Calculated properties

1. triclinic C10H6N2O4 in P-1, at 1.5 GPa: DD-RSH-CAM calculated smallest direct gap 3.893 eV
2. triclinic Cu4P3S4 in P-1: M08-SO calculated smallest direct gap 4.678 eV
3. triclinic C9H7As3 in P-1: PBE0 calculated smallest direct gap 1.857 eV
4. monoclinic C5H5ClIN in P2_1/m, -0.75% uniaxial strain along [001]: HSE06+D3 calculated smallest direct gap 3.110 eV, hole effective mass (harmonic mean over directions) 3.231 mₑ
5. C2H18HgN2O12S2 in P-1, at 1 GPa: evGW0@r²SCAN calculated smallest direct gap 7.098 eV
6. C4H4O2 in P21, +1% biaxial strain in the (001) plane: EV93 calculated smallest direct gap 3.750 eV
7. trigonal Hf2TeSe6 in P-31m: HSE12 calculated smallest direct gap 2.339 eV
8. cubic sodium silver titanium telluride (NaAg3TiTe4) in P-43m: sX-LDA calculated smallest direct gap 1.843 eV
9. O3-NaScO2 in R-3m, +2.25% shear strain between [0001] and [1-100]: TASK calculated smallest direct gap 5.942 eV
10. monoclinic BiAs7S12 in Pm: r²SCAN+D3(BJ) calculated smallest direct gap 1.177 eV
11. tetragonal calcium aluminum telluride (CaAl2Te4) in P-42m: HSE calculated smallest direct gap 2.213 eV, isotropic shear modulus μ (Hill approximation) 5.95 GPa, VRH-averaged elastic modulus E 16.67 GPa, stiffness matrix element C11 37.98 GPa, stiffness matrix element C12 32.93 GPa, stiffness matrix element C13 17.62 GPa
12. orthorhombic SrPb4Se4S in Immm: HSE calculated smallest direct gap 1.409 eV
13. monoclinic PNO2F6 in C2/m: AK13 calculated smallest direct gap 3.301 eV
14. cubic carbon diselenide (CSe2) in Pa-3, at 1 GPa: evGW0@PBEsol calculated smallest direct gap 4.147 eV
15. tetragonal Li2CdSiS4 in I-42m: HSE calculated smallest direct gap 3.969 eV [experimental value: Li2CdSiS4 (Pmn21): band gap 3.76 eV]
16. high-pressure clinoenstatite (magnesium metasilicate) in C2/c, +2% biaxial strain in the (100) plane, other dimensions held: DD-RSH-CAM calculated smallest direct gap 8.772 eV, median of the optical transition energies 17.05 eV [experimental value: unstrained MgSiO3 (enstatite, Pbca): band gap 8.8 eV (300 K, normal-incidence specular reflectance)]